First-principles data

## (110) Cu1 Sc1 Se2 Sn1 Te1 surface (Cmcm), thickness t = 11.3 Å
DFT-r2SCAN results
ionization energy: 5.25 eV

## Bi3 S6 Sb1, (110) film, around 8 Å in thickness, indices relative to the ordered structure's axes, outermost S exchanged for Te
PBEsol+D3(BJ) results
ionization energy: 5.00 eV

## (010) In1 O3 Ta1 surface (C2/m), thickness t = 8.3 Å
DFT-r2SCAN results
ionization energy: 4.79 eV

## Hf1 S8 Zr3 (R-3m), sheet, 1-layer slab
r2SCAN+D3(BJ) results
ionization energy: 6.76 eV

## Hf5 S1 Se8 Te1 (Cm), sheet, 1-layer slab
rVV10 results
ionization energy: 5.56 eV

## Ca1 S5 Sn2 (Pmmn), sheet, 2-layer slab
r2SCAN+D3(BJ) results
ionization energy: 6.58 eV

## Tl2HgBr4 (C2/m), (100) surface, 11.8 Å film
AM05 results
ionization energy: 5.83 eV

## (100) Al1 Sb1 surface (P4_2/mnm), thickness t = 11.2 Å
DFT-HSE06 results
ionization energy: 5.37 eV
observed: Al1 Sb1 (phase not stated): ionisation energy = 5.22 eV (photothreshold)

## (100) K1 La1 Na1 Nb1 O5 surface (P4/nmm), thickness t = 8.6 Å
MS0 results
ionization energy: 4.23 eV

## InAlSbAs (P3m1), (11-20) surface, 4.3 Å film
DFT-HSE06 results
ionization energy: 5.74 eV

## (100) As1 Ga4 In1 Sb4 surface (Imm2), thickness t = 8.7 Å
BEEF-vdW results
ionization energy: 4.86 eV

## α-cristobalite GeO2 (P41212), (101) surface, 4.1 Å film
DFT-HSE06 results
ionization energy: 9.55 eV

## (100) Mg1 Se4 Si1 Tl2 surface (I-42m), thickness t = 4.0 Å
LAK results
ionization energy: 5.90 eV

## LiPoO2Br (P21/m), (010) surface, 6.1 Å film
HSEsol results
ionization energy: 6.84 eV

## (001) Al2 O6 Pb1 Ti1 surface (C2/c), thickness t = 11.1 Å
DFT-r2SCAN results
ionization energy: 6.29 eV

## TiO2 (Pnma), (001) surface, 18.1 Å film
HSEsol results
ionization energy: 7.67 eV
observed: TiO2 (P42/mnm): ionisation energy = 7.36 eV (single crystal, (001) face, photoelectron spectroscopy)

## (110) F2 H3 K5 surface (C2/m), thickness t = 14.6 Å
DFT-HSE06 results
ionization energy: 4.13 eV

## (001) Cs2 H2 Pd1 surface (Pnnm), thickness t = 16.3 Å
DFT-PBEsol results
ionization energy: 3.04 eV

## (100) CaC2-type BaO2 surface, thickness t = 20.8 Å
DFT (LDA) results
ionization energy: 3.69 eV

## (010) Hf1 O4 V1 surface (P2/c), thickness t = 15.3 Å
r2SCAN+D3(BJ)-ATM results
ionization energy: 5.55 eV

## (110) Ge1 Mg1 N2 surface (I-42d), thickness t = 8.3 Å
DFT-PBEsol results
ionization energy: 5.38 eV

## (010) Br5 Cl1 La4 surface (C2/m), thickness t = 4.0 Å
DFT-r2SCAN results
ionization energy: 2.55 eV

## Si (P21/m), (001) surface, 15.7 Å film, hydrogen-capped
revTPSS results
ionization energy: 4.29 eV

## K2SCl6 (C2/m), (001) surface, 11.1 Å film
DFT-HSE06 results
ionization energy: 6.78 eV

## Mg3SSe2 (Immm), (010) surface, 10.7 Å film
HISS results
ionization energy: 6.02 eV

## Cd2SeTe (P4/nmm), (100) surface, 4.2 Å film
SCAN+rVV10 results
ionization energy: 4.95 eV

## (100) Hg2 Se1 Te1 surface (Pmn2_1), thickness t = 6.7 Å
DFT (LDA) results
ionization energy: 5.33 eV

## (110) F6 K2 Na1 Rh1 surface (Fm-3m), thickness t = 8.9 Å
HISS results
ionization energy: 7.72 eV

## HgTeSe2 (C2/m), sheet, 5 layers
DFT (LDA) results
ionization energy: 5.18 eV

## BaMg2S3 (Immm), (010) surface, 7.7 Å film
DFT-PBEsol results
ionization energy: 4.44 eV

## Cs2SnCl2I2 (I4/mmm), (100) surface, 13.8 Å film
TM results
ionization energy: 4.65 eV

## (100) Pb3 Se1 Te2 surface (Pmmn), thickness t = 8.9 Å
DFT-r2SCAN results
ionization energy: 4.84 eV